Computed values

Task: estimate the GGA-PBEsol result for ScMgAu2 [Fm-3m].
Answer: heat of formation -0.76 eV/atom

Task: estimate the r2SCAN+rVV10 result for RbClF<sub>2</sub> [I4/mcm, No. 140].
Answer: volume per atom 19.8 Å³ per atom

Q: What does r2SCAN+rVV10 give for GaAl<sub>2</sub>AsS<sub>3</sub> [Pmm2, orthorhombic]?
A: The net spin moment is 0.00 μ_B/atom.

Task: estimate the r2SCAN+rVV10 result for Li2BeF4 [R-3].
Answer: net spin moment 0.00 μ_B/atom

Task: estimate the r²SCAN result for Cs<sub>2</sub>SO<sub>4</sub> [P-3m1, No. 164].
Answer: volume per atom 21.0 Å³ per atom
In experiments on Cs2SO4 (Pnma), the volume is 20.00 Å³/atom (diffraction).

Q: What does r2SCAN+rVV10 give for BiRhY [F-43m, No. 216]?
A: The net spin moment is 0.00 μ_B/atom.

Q: What does GGA-PBEsol give for HfLuSbTe [R3m, No. 160]?
A: The volume per atom is 25.1 Å³ per atom.

Task: estimate the r²SCAN result for PbHgP2Se6 [Pc].
Answer: volume per atom 26.5 Å³ per atom

Q: What does HSE give for In<sub>2</sub>ZnTe<sub>4</sub> [I-4, No. 82]?
A: The calculated direct band gap is 1.73 eV and the calculated fundamental gap including spin–orbit effects is 1.42 eV.
Experimentally, it has a smallest direct gap of 1.87 eV (reflectivity) and a band gap of 1.4 eV (indirect, photoconductivity).

Q: What does r2SCAN with spin-orbit coupling give for AuLi<sub>10</sub>N<sub>3</sub> [Pmmm, No. 47]?
A: The E<sub>inv</sub> (r2SCAN, negative for inverted bands) is 0.61 eV.

Task: estimate the r2SCAN+rVV10 result for TiHf<sub>3</sub>C<sub>2</sub>Cl<sub>4</sub> [P3m1, No. 156].
Answer: mass density 7.25 g/cm^3, energy relative to competing phases 7 meV/atom, cohesive energy of the solid 6.27 eV/atom and N(E<sub>F</sub>) 0.25 per eV per atom

Q: What does DD-r2SCANH with spin-orbit coupling give for AlSrSiN<sub>3</sub> [Cc, No. 9]?
A: The calculated VBM–CBM gap is 5.43 eV.

Q: What does a calculation of effective masses (r2SCAN on HSE06's structure, without spin-orbit coupling) give for TiRa<sub>2</sub>O<sub>4</sub> [I4/mmm, No. 139]?
A: The hole effective mass in the heaviest direction is 1.49 m_e, the splitting between the top two valence bands at the VBM is 0.77 eV, the closest approach in energy of the next band to the lowest conduction band in the vicinity of the CBM is 0.98 eV and the minimum splitting between the top two valence bands near the VBM is 0.46 eV.

Task: estimate the HSE result for BiCdSe2Cl [C2/m].
Answer: calculated VBM–CBM gap 1.99 eV

Task: estimate the r²SCAN result for CuCl [Fm-3m, No. 225].
Answer: volume per atom 16.4 Å³ per atom
Experimentally, CuCl (P63mc) has a volume of 21.25 Å³/atom (diffraction).

Q: What does PBEsol, harmonic give for TiMoSn [Cmcm] (element: Sn)?
A: The 1D u<sub>rms</sub> (Sn, 298 K, PBEsol) is 0.068 Å.